- orthorhombic ZrSi₂ [Fddd, orthorhombic], +3% biaxial strain parallel to (001), zero out-of-plane strain: GGA-PBEsol N(E) within ~0.2 eV of E_F 0.351 states/eV per atom, energy relative to the unstrained structure 27.79 meV/atom, mean in-plane stress σ_∥ (positive = tensile) 8.401 GPa
- GeSb2Se2Te2, sheet: LDA (remark: doubtful) EA 5.80 eV
- tetragonal CsKBrI [P4mm, tetragonal], under biaxial strain of -1% in the (100) plane: HSE06@PBE calculated smallest valence-to-conduction band gap at the same k-point 5.021 eV
- hexagonal V₂STe₂ [P6̄m2, hexagonal], AFM stacking of FM (112̄0) layers: HSE calculated E_g 0.00 eV
- MgSn5O6 [Pm]: r2SCAN+D3(BJ) a-axis lattice constant 5.769 Å, b 3.177 Å, lattice constant c 12.09 Å, theoretical density 5.463 g cm⁻³, mean distance to the closest neighbouring atom 2.074 Å, cell angle beta (conventional cell) 101.6 °
- cubic MoRu₂Al [Fm3̄m, cubic]: BLYP cell volume per atom 14.9 Å³ per atom
- tetragonal SrCa₂F₆ [I4/mmm, tetragonal], [100] axis strained uniaxially by +1.5%: GGA-PBEsol lattice constant c 16.65 Å, theoretical density 3.645 g cm⁻³, mean distance to the closest neighbouring atom 2.378 Å, shortest Ca–neighbor distance in the first coordination shell 2.358 Å, longest Ca–neighbour distance in the first coordination sphere 2.393 Å, avg. transverse strain ε_T -0.452 %
- tetragonal GeSi₂ [I4/mmm, tetragonal]: GGA-PBEsol N(E) within ~0.2 eV of E_F 0.451 states/eV per atom
- tetragonal CuGaBTe₄ [I4̄, tetragonal]: AM05 lowest zone-center optical phonon frequency (negative if imaginary) 64.70 cm^-1
- trigonal VPtS₂Se₂ [P3̄m1, trigonal]: PBE+D3(BJ) cell volume per atom 18.6 Å³ per atom
- orthorhombic Ti₃MoSi₈ [Amm2, orthorhombic]: LDA E_f -0.56 eV atom⁻¹
- CdZn3S3Se [R3m], -1.5% uniaxial strain along [0001]: PET-OMat-S (machine-learned potential) energy relative to the unstrained structure 1.510 meV/atom, longitudinal stress in uniaxial tension (+) or compression (−) -1.415 GPa
- TiSiO4 [Cmmm]: WC hole conductivity effective mass (directional harmonic mean) 1.729 m0
- monoclinic ordered WS₁.₂₅Se₀.₇₅ [Pm, monoclinic], Pm ordered phase, 45% dissimilar pairs: HSE calculated smallest valence-to-conduction band gap at the same k-point 1.771 eV
- tetragonal KTcO₄ [I4₁/a, tetragonal], pressurized to 3 GPa: PET-OMat-S (machine-learned potential) cell volume per atom 16.2 Å³ per atom; vs observed: KTcO4 (I41/a) at ambient pressure: volume 16.99 Å³/atom (diffraction)
- orthorhombic TiMo [Cmmm, orthorhombic], [010] axis strained uniaxially by -0.5%: LDA N(E) within ~0.2 eV of E_F 1.116 states/eV per atom, average electron speed at the Fermi level 4.758 10⁵ m/s, energy relative to the unstrained structure 0.455 meV/atom, longitudinal stress in uniaxial tension (+) or compression (−) -0.799 GPa
- orthorhombic ordered Sn₀.₁₂₅Si₀.₃₇₅Ge₀.₅ [Amm2, orthorhombic], under biaxial strain of -3% in the (010) plane: GGA-PBE energy relative to the unstrained structure 19.49 meV/atom, mean in-plane stress σ_∥ (positive = tensile) -4.535 GPa
- tetragonal RhMn [P4/mmm, tetragonal]: LDA (remark: not the ground state) theoretical density 11.07 g cm⁻³, mean distance to the closest neighbouring atom 2.551 Å, a-axis lattice constant 2.572 Å, lattice constant c 3.579 Å, average of the 14 shortest interatomic distances from the Mn site 2.704 Å; vs observed: a = 2.779, c = 3.56 Å (diffraction)
- monoclinic Mg₃Al₂N₄ [C2/c, monoclinic], under biaxial strain of -2.25% in the (010) plane: GGA-PBEsol cell volume per atom 10.5 Å³ per atom
- 6H-ZnSe, under uniaxial strain of +3% in the [11̄00] direction, other dimensions fixed: RPBE hole conductivity effective mass (directional harmonic mean) 0.261 m0; vs observed: unstrained ZnSe (zincblende, F-43m): hole mass 0.6 m_e (300 K)
- rhombohedral TiBiFe₂O₆ [R3, rhombohedral]: PET-OMat-S (machine-learned potential) (remark: without LO-TO splitting) highest optical phonon frequency at Γ 611 cm^-1
- monoclinic GaSc₂BN₄ [Pm, monoclinic]: r²SCAN CBM effective mass 0.83 m0
- tetragonal ordered AlP₀.₈As₀.₂ [I4̄m2, tetragonal]: GGA-PBE calculated E_g 1.53 eV
- monoclinic Bi₄AsO₄I [C2/m, monoclinic], [100] axis strained uniaxially by +1.5%: PBEsol+D3(BJ) cell volume per atom 19.4 Å³ per atom
- monoclinic Sr₅W₅Si₆ [Cm, monoclinic]: HSE calculated E_g 0.00 eV
- monoclinic Pb₈S₂Se₅Te [Pm, monoclinic]: rev-vdW-DF2 (remark: doubtful: the gap is so narrow that the bands may be inverted) CBM effective mass 0.13 m0
- InGa4As5 [I-4]: HSE06@PBE calculated smallest valence-to-conduction band gap at the same k-point 0.961 eV; vs observed: Ga0.8In0.2As (alloy, F-43m): band gap 1.13 eV (film, 300 K, direct; epitaxial single crystal on (100) GaAs, n = 1e17-1e18 cm-3, electroreflectance)
- orthorhombic Cd₇S₂Se₅ [Immm, orthorhombic], Immm ordered phase, 29% dissimilar pairs: RPBE E_f -0.50 eV atom⁻¹
- rhombohedral BaSrZr₂O₆ [R3m, rhombohedral]: GGA-PBE cell volume per atom 14.8 Å³ per atom
- GaAlN2 [Cm]: r²SCAN CBM effective mass 0.26 m0
- cubic ordered BaTe₀.₇₅Se₀.₂₅ [Pm3̄m, cubic]: RPBE calculated smallest valence-to-conduction band gap at the same k-point 1.649 eV
- monoclinic Ba₂LaTaO₆ [C2/m, monoclinic], under biaxial strain of +2% in the (001) plane: RPBE (remark: doubtful) CBM effective mass 0.81 m0